Sc$_{3}$Sn in Pm-3m | HSE06 hybrid DFT | enthalpy of formation -0.4 eV/atom
HfTa$_{2}$VO$_{8}$ in C222, under 3 GPa | DFT (PBEsol) | magnetic moment per atom 0.2 Bohr magnetons per atom
Y$_{6}$OsO$_{12}$ in R-3 | MACE-MPA-0 (machine-learned potential) | elastic stiffness constant C$_{44}$ 69.72 GPa | ν (Hill average) 0.304 | polycrystalline longitudinal sound velocity 6.197 km s⁻¹ | shear sound speed (polycrystalline) 3.290 km s⁻¹ | θ$_{D}$ from elastic constants 455.5 K
LuNi$_{3}$Si$_{2}$ in P6/mmm | DFT (PBEsol) | computed VBM–CBM gap 0.0 eV
AmOCl in P4/nmm | r2SCAN meta-GGA | magnetic moment per atom 2.0 Bohr magnetons per atom
HgZnSe$_{2}$ in Cm, +1.5% uniaxial deformation along [11-20] | BEEF-vdW | V/N 28 Å^3/atom
FeCo$_{3}$Ni$_{4}$ in Immm, +1.6% biaxial (100) strain at constant perpendicular cell length | r2SCAN meta-GGA | magnetic moment per atom 1.4 Bohr magnetons per atom
Ti$_{3}$MnPd$_{4}$ in P4/mmm, biaxially strained by -1.6% in the (001) plane | r2SCAN+rVV10 | N(E) within ~0.2 eV of E$_{F}$ 0.539 states/eV per atom
Mo2NbVSe8 in Pmm2 | HSE12s | largest atomic spin magnetic moment 1.650 μ_B
I in I4/mmm, under 2 GPa | PBEsol+D3(BJ) | N(E) within ~0.2 eV of E$_{F}$ 0.450 states/eV per atom | mean Fermi velocity ⟨v$_{F}$⟩ 13.24 10⁵ m/s
La$_{2}$Rh$_{4}$Si$_{4}$ON in P4/mmm | PBEsol+DMFT | computed VBM–CBM gap 0.0 eV
Li2S in Pnma | PBEsol+D3(BJ) | bulk modulus B 50 GPa [experiment: bulk modulus = 137 GPa (anti-PbCl2 type)]
In$_{2}$AlBN$_{4}$ in Amm2 | PBEsol+D3(BJ) (remark: doubtful: it includes the strain energy of another functional's geometry) | enthalpy of formation -0.4 eV/atom
Mg$_{2}$Y$_{3}$ in P4/mmm, under 4.5 GPa | DFT (PBEsol) | N(E) within ~0.2 eV of E$_{F}$ 1.174 states/eV per atom
SrBa2As2 in P-3m1 | EV93 | directional harmonic mean hole mass ⟨1/m$_{h}$*⟩⁻¹ 0.504 m_0
trigonal Te in P3$_{2}$21 | r2SCAN meta-GGA | lowest optical-branch frequency at the BZ center (negative for an imaginary mode) 81.79 cm^-1
K$_{2}$CdSiTe$_{4}$ in Fmm2 | DFT (PBEsol) | V/N 32 Å^3/atom
AuCuBr$_{6}$ in R-3, biaxially strained by -3% in the (0001) plane | r2SCAN meta-GGA | ε$_{⊥}$ (normal to the (0001) plane) 2.720 %
Ru$_{5}$NiCu$_{4}$ in P3m1 | DFT (PBEsol) | ρ 10.85 g cm⁻³ | average nearest-neighbour interatomic distance 2.562 Å | lattice constant a 2.628 Å | c 20.93 Å | average Ru-site bond length (12 nearest neighbors) 2.614 Å
HgF$_{2}$ in Pnma | r2SCAN meta-GGA | ρ 10.12 g cm⁻³ | average nearest-neighbour interatomic distance 2.335 Å | lattice constant a 6.002 Å | b 3.658 Å | c 7.134 Å | average Hg-site bond length (7 nearest neighbors) 2.394 Å
Co$_{2}$Zn$_{2}$CdSn in Amm2 | MACE-MPA-0 (machine-learned potential) | V/N 17 Å^3/atom
SnTe$_{2}$ in Pa-3, biaxially strained by +3% in the (111) plane | r2SCAN meta-GGA | lattice constant a 7.638 Å | ρ 5.597 g cm⁻³ | average nearest-neighbour interatomic distance 2.921 Å | shortest Sn–X distance (X in the first shell) 3.196 Å | maximum first-shell bond length around tin 3.273 Å | ε$_{⊥}$ (normal to the (111) plane) -4.756 %
Mg2Ta2O7 in C2/m, -1.5% uniaxial strain along [100] | r2SCAN meta-GGA | lattice constant a 6.455 Å | b 8.837 Å | c 5.312 Å | ρ 5.836 g cm⁻³ | average nearest-neighbour interatomic distance 1.895 Å | shortest Mg–X distance (X in the first shell) 2.007 Å
MnSnF6 in P-1 | DFT (PBEsol) | V/N 15 Å^3/atom [experiment: MnSnF6 (R-3): volume = 14.93 Å³/atom (diffraction)]
Sc$_{2}$GeO$_{5}$ in C2/c, +2% uniaxial deformation along [010] | DFT (PBEsol) | electron effective mass m* 0.76 m_0
Ti$_{4}$Mo$_{3}$ in C2/m | PET-OMat-S (machine-learned potential) | enthalpy of formation -0.1 eV/atom
LiTcO4 in Cmcm | r2SCAN meta-GGA | electron effective mass m* 2.12 m_0
BiSH in P3m1, at the lattice parameters of BiSF | TASK | computed VBM–CBM gap 1.3 eV
B2CSe in I-42d | HSE06 hybrid DFT | electron effective mass m* 0.32 m_0
MnHfSb2 in P-3m1 | HSE06 hybrid DFT | N(E) within ~0.2 eV of E$_{F}$ 0.252 states/eV per atom | near-E$_{F}$ spin polarization -24.01 % | G$_{H}$ 39.03 GPa | polycrystalline Young's modulus (Hill) 97.27 GPa | elastic stiffness constant C$_{11}$ 102.2 GPa | elastic stiffness constant C$_{12}$ 44.08 GPa
PuGa in R-3m | HSE06 hybrid DFT (remark: not the ground state) | computed VBM–CBM gap 0.0 eV
Zr3GeO8 in I-42m, -0.8% uniaxial strain along [001] | HSE06 hybrid DFT | V/N 11 Å^3/atom [experiment: unstrained Zr3GeO8 (I-42m): volume = 10.91 Å³/atom (diffraction)]